compound  symmetry  system  functional  result  lab value
ZrHfN2  P-6m2, no. 187  -  DFT (r2SCAN)  average DOS within approximately ±0.2 eV of the Fermi level 0.258 states/eV per atom; mean Fermi velocity ⟨vF⟩ 4.812 10⁵ m/s; G_VRH 159.7 GPa; VRH Young's modulus 399.4 GPa; elastic stiffness coefficient c11 523.6 GPa; elastic stiffness coefficient c12 151.5 GPa  -
hcp lanthanum  P63/mmc, no. 194  at 8 GPa  MACE-MPA-0 (machine-learned potential)  V/N 29.8 A^3/atom  La (Fm-3m) at ambient pressure: volume 37.13 Å³/atom (diffraction)
barium-I  -  at 6 GPa  PBEsol+SOC  average DOS within approximately ±0.2 eV of the Fermi level 1.128 states/eV per atom  -
Ti  P6/mmm  -1.5% biaxial strain in the (0001) plane  DFT (PBEsol)  V/N 16.1 A^3/atom  unstrained Ti (P63/mmc): volume 17.64 Å³/atom (diffraction)